rhombohedral UTi4C2N3 (R-3m)
functional: r²SCAN
density: 7.77 g/cm³
energy above competing phases: 34 meV/atom
cohesive energy: 6.85 eV/atom
states at Fermi level: 0.48 per eV per atom

monoclinic ordered Na0.5Li0.5NbO3 (P2/m)
functional: PBE
formation energy: -2.4 eV per atom

trigonal Ta3Te2Se4 (P3m1)
functional: optB86b-vdW
density: 8.74 g/cm³
states at Fermi level: 1.078 per eV per atom

tetragonal LaTaO4 (I4_1/amd)
functional: PBE
formation energy: -3.2 eV per atom

hexagonal Mg3Ti2B10 (P6/mmm)
functional: PBE
bulk modulus: 177 GPa

orthorhombic CaPdZn (Pnma)
functional: r²SCAN
magnetic moment: 0.0 μB per atom

rhombohedral NiMn4O8 (R-3m)
functional: r²SCAN+rVV10
largest atomic moment: 4.05 μB
magnetisation: 0.49 T
lead of parallel spins over the best other order: -73 meV per magnetic atom

Cs2NaMoCl6 double perovskite
functional: r²SCAN+rVV10
density: 3.59 g/cm³
cohesive energy: 3.62 eV/atom

CsSnAs (Pnma)
functional: r²SCAN+rVV10
volume: 36 Å³ per atom

rhombohedral LiCuO2 (R-3m)
functional: r²SCAN
volume: 9 Å³ per atom

Ta2O4ICl (C2/m)
functional: r²SCAN+rVV10
volume: 18 Å³ per atom

rhombohedral LiCoPdF6 (R3)
functional: r²SCAN
volume: 12 Å³ per atom

tetragonal SnS2 (P4_2/mnm)
functional: r²SCAN
calculated band gap: 0.0 eV
observed: SnS2 (P-3m1): band gap = 2.28 eV (single crystal, XPS and inverse photoemission)

hexagonal Lu2Rh3Ge (P6_3/mmc)
functional: r²SCAN
calculated band gap: 0.0 eV

hexagonal KScS2 (P6_3/mmc)
functional: r²SCAN+rVV10
density: 2.71 g/cm³
cohesive energy: 4.88 eV/atom

K3LiIrO4 (C2/c)
functional: r²SCAN
density: 4.30 g/cm³
energy above competing phases: -41 meV/atom
cohesive energy: 4.03 eV/atom

orthorhombic K2Cd3Te4 (C222)
functional: HSEsol
calculated band gap: 1.9 eV
observed: K2Cd3Te4 (phase not stated): band gap = 2.26 eV

cubic Ba2TiReO6 (Fm-3m)
functional: HSE06
calculated band gap: 0.9 eV

monoclinic TcO(SO4)·H2O (C2)
functional: r²SCAN
largest atomic moment: 1.15 μB
magnetisation: 0.00 T
lead of parallel spins over the best other order: -331 meV per magnetic atom

tetragonal Ca(O2)2 (P4_2/mnm)
functional: r²SCAN
formation energy: -1.2 eV per atom

ZrAl (R-3m)
functional: PBEsol
formation energy: -0.5 eV per atom
observed: ZrAl (Cmcm): formation enthalpy = -85 kJ/mol

tetragonal CsNbO3 (P4mm)
functional: r²SCAN
calculated band gap: 2.1 eV

orthorhombic NiO2 (Pnnm)
functional: r²SCAN
magnetic moment: 0.0 μB per atom

hexagonal RaOs2O6 (P6_3/mcm)
functional: r²SCAN
remark: the magnetic order is undecided
largest atomic moment: 1.16 μB
magnetisation: 0.00 T

GeP2 (Pbam), gap: G0W0, wavelength: 589, thickness: 500
functional: an independent-particle absorption spectrum (r²SCAN, shifted to G0W0's gap)
calculated height of the onset of absorption above the band gap: 0.30 eV
refractive index at 589 nm: 3.26
birefringence at 589 nm: 0.174

trigonal LuHfSbO6 (P-31c)
functional: r²SCANh
calculated band gap: 5.2 eV

rhombohedral La12Ni3CdZn3 (R3), no spin
functional: r²SCAN+rVV10
density: 6.54 g/cm³
cohesive energy: 3.98 eV/atom
states at Fermi level: 1.154 per eV per atom

trigonal K3AgCr2O8 (P-3m1)
functional: r²SCAN+rVV10
formation energy: -1.9 eV per atom

AcNbO4 (Cmc21)
functional: PBE0
formation energy: -3.3 eV per atom

orthorhombic KAlSiS4 (I222)
functional: HSE06
calculated band gap: 4.7 eV

hexagonal CaZnGe (P-6m2)
functional: r²SCAN
formation energy: -0.6 eV per atom

tetragonal GdIrPt (P4_122)
functional: r²SCAN
volume: 18 Å³ per atom